Simulation summary

CaCePd2As2 (space group Pmma), -1.6% uniaxial strain along [001] / GGA-PBEsol / largest atomic spin magnetic moment: 0.254 μ_B / E_strained − E_unstrained: 1.990 meV/atom / uniaxial stress (tension positive): -1.863 GPa / density of electronic states g(E) within roughly 0.4 eV on either side of the Fermi level: 2.112 states/eV per atom / spin polarization around the Fermi energy: 15.16 %
CaMnF6 (space group P312) / PBEsol+SOC / largest atomic spin magnetic moment: 2.687 μ_B / maximum absolute site-resolved orbital moment m_orb: 0.024 μ_B
TlMnF3 (space group Pm-3m), +2% uniaxial strain along [001] / B3PW91 / largest atomic spin magnetic moment: 4.606 μ_B [measured: unstrained TlMnF3 (cubic perovskite, Pm-3m): ordered moment = 4.9 μB (for Mn, 4.2 K, neutron diffraction)]
C4H12Cl2CoN20 (space group P4nc), at 16 GPa / PBEsol+SOC / largest atomic spin magnetic moment: 0.813 μ_B / maximum absolute site-resolved orbital moment m_orb: 0.002 μ_B
manganese disulphide (MnS2) (space group R-3m), on the lattice of TiS2 / r2SCAN+rVV10 / largest atomic spin magnetic moment: 3.179 μ_B [measured: unstrained MnS2 (pyrite, Pa-3): ordered moment = 5 μB (for Mn)]
CoPt2Pd (space group P4/mmm), spins parallel / DFT-LDA / largest atomic spin magnetic moment: 1.871 μ_B
Cs2LiCrBr6 (space group P-3m1), spins parallel / MS-PBEl / largest atomic spin magnetic moment: 2.966 μ_B
KMnF3 (space group I4/mcm), +3% uniaxial strain along [001] / DFT-LDA (remark: not the ground state) / largest atomic spin magnetic moment: 4.426 μ_B / magnetocrystalline anisotropy per atom (positive favours an easy axis over an easy plane): -0.007 meV/atom / magnetocrystalline anisotropy energy density (positive for an easy axis): -0.079 MJ/m³ / element-resolved orbital moment for the most magnetic element: 0.004 μ_B / E_strained − E_unstrained: 3.359 meV/atom / uniaxial stress (tension positive): 2.774 GPa [measured: unstrained KMnF3 (Pnma): ordered moment = 4.8 μB (for Mn, 10 K, neutron powder diffraction)]
Mg2MnWO6 (space group P21/c), spins ferromagnetic / N12-SX / largest atomic spin magnetic moment: 4.434 μ_B
Ti3GaVSe8 (space group R3m) / HSE / largest atomic spin magnetic moment: 2.171 μ_B
ScAgCu2F8 (space group I-4), +3.6% biaxial strain in the (001) plane, other dimensions held / HSE / largest atomic spin magnetic moment: 0.852 μ_B / E_strained − E_unstrained: 22.13 meV/atom / average in-plane stress (σ_xx + σ_yy)/2 (tensile > 0): 7.205 GPa
Gd2TaNbO8 (space group P2) / PBEsol+SOC / largest atomic spin magnetic moment: 6.742 μ_B / maximum absolute site-resolved orbital moment m_orb: 0.015 μ_B